crystal  space group  system  measured  method  mean atomic volume [Å³ per atom]
CaSn$_{2}$ZnO$_{4}$  I4mm  biaxial ε$_{∥}$ = +2%, (001) plane  -  PBE+D3(BJ)  17.7
Pb$_{8}$C$_{7}$Ge  P3m1  under an applied pressure of 6 GPa  -  rev-vdW-DF2  18.9
LaIr$_{3}$Si$_{2}$  P6/mmm  under an applied pressure of 2.5 GPa  -  DFT (r2SCAN)  16.6
Zn$_{5}$In$_{3}$  P3m1  -  -  DFT-PBEsol  18.9
WMoS$_{2}$Se$_{2}$  Pm  biaxial ε$_{∥}$ = -1%, (001) plane  -  PET-OMAD-S+D3(BJ) (machine-learned potential)  17.3
Sn$_{3}$C$_{2}$Si  P3m1  -  -  MACE-MPA-0 (machine-learned potential)  19.0
B2NP  Cm  +2.4% uniaxial strain along [001]  -  PBE+D3(BJ)  9.7
Sr$_{2}$F$_{3}$Cl  R3m  -  -  DFT-PBEsol  19.6
Sc$_{3}$SnGe  Pm$\bar{3}$m  -  -  PET-OMat-S (machine-learned potential)  25.3
Ag$_{3}$Cu$_{3}$Sn$_{2}$  Pm  biaxial ε$_{∥}$ = +2%, (100) plane  -  MACE-MPA-0 (machine-learned potential)  17.2
La8S  P-62m  -  -  DFT-PBEsol  31.9
Ta$_{4}$Nb$_{2}$Ni$_{7}$  R$\bar{3}$m  -  -  DFT-PBE  13.9
GeSi3O8  Fmm2  at 12 GPa  -  PET-MAD-S 1.6 (machine-learned potential)  16.8
InGa$_{3}$N$_{2}$As$_{2}$  Pm  biaxial ε$_{∥}$ = +2.25%, (001) plane  -  WC  18.3
CdAlInTe$_{4}$  I$\bar{4}$  under an applied pressure of 1 GPa  -  PET-OMat-S+D3(BJ) (machine-learned potential)  32.0
MoNiCuAl  Pmmm  -  -  DFT-PBEsol  12.8
ReCl$_{6}$  R$\bar{3}$  under an applied pressure of 2 GPa  -  rev-vdW-DF2  21.7
Mg$_{4}$ReN$_{4}$  P$\bar{4}$3m  biaxial ε$_{∥}$ = -3%, (001) plane  -  DFT-PBEsol  11.9
TiVO3  R3c  +2% biaxial strain in the (10-10) plane  -  DFT-PBE  10.5
BiSb3S2Te4  Cm  +1.6% uniaxial strain along [100]  -  PET-MAD-S 1.6+D3(BJ) (machine-learned potential)  30.6
SrCeCuO4  I4mm  at 15 GPa  -  SevenNet-0 (machine-learned potential)  11.9
Pb$_{3}$Mg$_{3}$S$_{2}$Se$_{4}$  P4mm  -  -  DFT-PBE  25.2
gamma-TiCu  P4/nmm  -  volume 14.22 Å³/atom (diffraction)  DFT (LDA)  13.3
Sc$_{4}$Al$_{3}$N$_{7}$  Immm  biaxial ε$_{∥}$ = +2.4%, (001) plane  -  DFT-PBEsol  10.4